{"formula": "Ta4Sn4TeSe3", "sg": "I4mm", "case": "-2% biaxial strain in the (001) plane", "xc": "rev-vdW-DF2", "electronic density of states near the Fermi level (within about 0.4 eV) [states/eV per atom]": 0.495}
{"formula": "LaMnSbO6", "sg": "P312", "xc": "r2SCAN+rVV10", "minimum optical phonon frequency ω_min at the Γ point (imaginary modes negative) [cm^-1]": 123.8}
{"formula": "ordered In0.4Al0.6N", "sg": "C2/m", "case": "+1% biaxial strain in the (001) plane", "xc": "DFT-r2SCAN", "longest Al–neighbour distance in the first coordination sphere [Å]": 2.264, "lattice strain perpendicular to the (001) planes [%]": -0.818}
{"formula": "W3Au", "sg": "Pm-3n", "xc": "DFT-HSE06", "average volume per atom [Å³ per atom]": 15.9}
{"formula": "FeMn3Pt4", "sg": "I4/mmm", "xc": "DFT-PBEsol", "remark": "not the ground state", "shear sound speed (polycrystalline) [km s⁻¹]": 2.216, "Debye characteristic temperature from elastic data [K]": 306.3}
{"formula": "GaFe2C", "sg": "P-6m2", "xc": "DFT-PBEsol", "Debye characteristic temperature from elastic data [K]": 482.8}
{"formula": "GaNi2Pt", "sg": "I-4m2", "xc": "DFT-r2SCAN", "unit-cell parameter a [Å]": 3.758, "unit-cell parameter c [Å]": 7.073, "density [g cm⁻³]": 12.71, "mean NN distance [Å]": 2.580}
{"formula": "Zr4SiN5", "sg": "R-3m", "xc": "PET-OMAD-S (machine-learned potential)", "minimum optical phonon frequency ω_min at the Γ point (imaginary modes negative) [cm^-1]": 103.2}
{"formula": "Cd3PbTe4", "sg": "R3m", "xc": "DFT-r2SCAN", "enthalpy of formation [eV per atom]": -0.48}
{"formula": "tetragonal Mo5Si3", "case": "+0.75% uniaxial strain along [110]", "xc": "DFT-r2SCAN", "average transverse strain [%]": -0.201}
{"formula": "Ti3SnPb2O9", "sg": "Cmmm", "xc": "MACE-MPA-0 (machine-learned potential)", "remark": "without LO-TO splitting", "highest phonon wavenumber at q = 0 (without LO–TO splitting) [cm^-1]": 719}
{"formula": "Al5AgCu4", "sg": "P4/mmm", "case": "-1.2% uniaxial strain along [110]", "xc": "DFT-r2SCAN", "electronic density of states near the Fermi level (within about 0.2 eV) [states/eV per atom]": 0.305}
{"formula": "Pd3CoFe2", "sg": "P2/m", "xc": "DFT-r2SCAN", "average volume per atom [Å³ per atom]": 13.6}
{"formula": "C3H5NSe2", "sg": "P-1", "xc": "DD-RSH-CAM", "computed lowest direct bandgap [eV]": 4.989}
{"formula": "CrSr2F6", "sg": "Cmce", "xc": "DFT-PBEsol", "total magnetic moment per atom [Bohr magnetons per atom]": 0.44}
{"formula": "Mg2GeO4", "sg": "I-42d", "xc": "DFT-r2SCAN", "average volume per atom [Å³ per atom]": 12.1, "measured": "Mg2GeO4 (Fd-3m): volume = 10.01 Å³/atom (diffraction)"}
{"formula": "SnTiMg4O8", "sg": "P-1", "case": "-0.5% biaxial strain in the (001) plane", "xc": "DFT-r2SCAN", "remark": "doubtful", "mh* (harmonic average over directions) [mₑ]": 2.156}
{"formula": "rutile MgF2", "case": "+2% biaxial strain in the (110) plane", "xc": "DFT-PBEsol", "εs": 5.8, "measured": "MgF2 (P42/mnm): static permittivity = 5.29 (at 300 K, by the two-fluid substitution method, on a polycrystal)"}
{"formula": "ilmenite NiTiO3", "sg": "R-3", "case": "at 12 GPa", "xc": "DFT-r2SCAN", "unit-cell parameter a [Å]": 4.960, "unit-cell parameter c [Å]": 13.39, "density [g cm⁻³]": 5.397, "mean NN distance [Å]": 1.883, "shortest O–neighbor distance in the first coordination shell [Å]": 1.857, "longest O–neighbour distance in the first coordination sphere [Å]": 2.065, "measured": "NiTiO3 (R-3) at ambient pressure: density = 5.08 g/cm³; NiTiO3 (ilmenite, R-3) at ambient pressure: a = 5.044, c = 13.819 Å"}
{"formula": "InAlK2Sb2", "sg": "Cm", "xc": "PET-MAD-S 1.6 (machine-learned potential)", "average volume per atom [Å³ per atom]": 34.6}
{"formula": "Pb2KLiCl6", "sg": "R3", "xc": "SevenNet-l3i5 (machine-learned potential)", "enthalpy of formation [eV per atom]": -1.47}
{"formula": "As2S3", "sg": "P21/m", "case": "on the lattice of Sb2S3", "xc": "SOGGA11", "mh* (harmonic average over directions) [mₑ]": 0.359, "median photon energy of the optical transitions [eV]": 1.800}
{"formula": "Ca4SbS2Cl", "sg": "I4/mmm", "case": "on the lattice of Ca4AsS2Cl", "xc": "DFT-PBEsol", "arithmetic mean of the Voigt and Reuss shear moduli [GPa]": 35.21, "isotropic Young's modulus in the Voigt–Reuss–Hill (VRH) scheme [GPa]": 88.57, "C11 [GPa]": 153.3, "C12 [GPa]": 20.93, "C13 [GPa]": 20.29}
{"formula": "Pb5Se5Te", "sg": "C2/m", "xc": "DFT-PBEsol", "enthalpy of formation [eV per atom]": -0.33}
{"formula": "PtTiHf2Se8", "sg": "P2/m", "case": "at 2 GPa", "xc": "r2SCAN+rVV10", "computed energy band gap [eV]": 0.00}
{"formula": "FeCaSb2O6", "sg": "R3", "xc": "MACE-MPA-0 (machine-learned potential)", "arithmetic mean of the Voigt and Reuss shear moduli [GPa]": 33.23, "isotropic Young's modulus in the Voigt–Reuss–Hill (VRH) scheme [GPa]": 88.30, "C11 [GPa]": 183.3, "C12 [GPa]": 105.6, "C13 [GPa]": 67.77, "C33 [GPa]": 69.71}
{"formula": "TaHf4C5", "sg": "I4/m", "xc": "DFT-r2SCAN", "enthalpy of formation [eV per atom]": -1.09}
{"formula": "Ni4Cd3Al", "sg": "I4/mmm", "xc": "MACE-MPA-0 (machine-learned potential)", "average volume per atom [Å³ per atom]": 14.6}
{"formula": "delta′-Ti2N", "case": "+1.2% uniaxial strain along [001]", "xc": "rSCAN", "electronic density of states near the Fermi level (within about 0.2 eV) [states/eV per atom]": 0.413}
{"formula": "Ruddlesden–Popper Ru2Sr3O7", "sg": "I4/mmm", "case": "+2% biaxial strain in the (110) plane", "xc": "DFT-r2SCAN", "unit-cell parameter a [Å]": 3.947, "unit-cell parameter c [Å]": 20.70, "density [g cm⁻³]": 5.943, "mean NN distance [Å]": 2.139, "shortest Sr–neighbor distance in the first coordination shell [Å]": 2.523, "longest Sr–neighbour distance in the first coordination sphere [Å]": 2.850, "measured": "unstrained Ru2Sr3O7 (I4/mmm): a = 3.88, c = 20.68 Å"}
{"formula": "MgCdSeTe", "sg": "R3m", "case": "+2% biaxial strain in the (10-10) plane, other dimensions held", "xc": "DFT-HSE06", "mean NN distance [Å]": 2.714, "shortest Cd–neighbor distance in the first coordination shell [Å]": 2.701, "longest Cd–neighbour distance in the first coordination sphere [Å]": 2.819}
{"formula": "willemite-type Zn2GeO4", "case": "-3% uniaxial strain along [0001]", "xc": "DFT-HSE06", "average transverse strain [%]": 0.925}